First-principles data

formula, symmetry, case, observed, method, cell volume per atom [A^3/atom]
Li₄CuBr₅, #160, -1% uniaxial strain along [11-20], -, DFT (PBEsol), 23.7
Si₃CO₈, #5, -, -, r2SCAN+D3(BJ), 13.9
C₁₄H₉I, #62, at 6 GPa, "C14H9I (Pnma) at ambient pressure: volume 11.48 Å³/atom (293 K, diffraction)", vdW-DF3-opt1, 8.8
Pb₃SnSe₂Te₂, #99, -, -, PET-OMat-S (machine-learned potential), 32.6
Hf₂TiBi, #63, -, -, SOGGA11, 23.3
Sr₂Ti₂Sb₂OF₂, #139, +2.25% biaxial strain in the (001) plane, -, PET-OMat-S (machine-learned potential), 20.4
InGaAl₅P₇, #160, +2% biaxial strain in the (0001) plane, -, DFT (PBEsol), 21.7
Hg3Mg2Te5, R-3m, -, -, PET-OMAD-S (machine-learned potential), 26.8
Ir3PtPd, R3m, at 2.5 GPa, -, SevenNet-l3i5 (machine-learned potential), 14.8
LiZrPdAl, #216, -, -, r2SCAN meta-GGA, 15.9
CoSnNi₆, #123, -, -, r2SCAN meta-GGA, 11.7
Zn2Zr3O8, C2/m, -, -, rigid-ion Morse (force field), 13.0
copper thiochromite, #227, started as Fd-3m, volume 16.91 Å³/atom (diffraction), DFT (PBEsol), 16.2
SnGe₈Si₃, #156, -, -, GFN1-xTB (tight binding), 24.4
ordered Cd₀.₆Hg₀.₄Se₀.₄Te₀.₆, #8, +1.6% biaxial strain in the (001) plane, -, Stillinger-Weber (force field), 32.0
CaAuF₅, #2, -, -, SevenNet-0 (machine-learned potential), 18.9